DFT results

HgCdSe₂ (space group P3m1), 1 GPa / Stillinger-Weber (force field) / mean atomic volume: 27.4 Å³/atom
K2NaAs (space group P63/mmc) / PET-MAD-S 1.6 (machine-learned potential) / mean atomic volume: 32.3 Å³/atom
NaSi₅ (space group P4̄2₁m) / r2SCAN / mean atomic volume: 18.1 Å³/atom
Ti₄AlInN₂ (space group P6̄m2) / PBEsol / mean atomic volume: 13.5 Å³/atom
Na6CSe (space group P-6m2) / PBEsol / mean atomic volume: 22.4 Å³/atom
SnSi₄C₅ (space group I4̄m2), under biaxial strain of -3% in the (100) plane / PET-OMAD-S (machine-learned potential) / mean atomic volume: 10.8 Å³/atom
Pt₂GeSi (space group Pmn2₁), +1.5% [010] uniaxial strain / PBEsol / mean atomic volume: 15.6 Å³/atom
niobium monophosphide (space group I4₁md) / LDA / mean atomic volume: 15.4 Å³/atom
Sr₂HfTiO₆ (space group I4/m), under biaxial strain of +1.6% in the (110) plane / PBEsol / mean atomic volume: 12.9 Å³/atom
caesium silver antimony iodide (space group P4/mmm) / PBEsol / mean atomic volume: 42.0 Å³/atom
Al₄HfNbC₅ (space group R3m) / PBEsol / mean atomic volume: 11.4 Å³/atom
scandium orthoaluminate (space group C2/m) / PBEsol / mean atomic volume: 11.2 Å³/atom [measured: ScAlO3 (Pnma): volume 9.30 Å³/atom (283 K, diffraction)]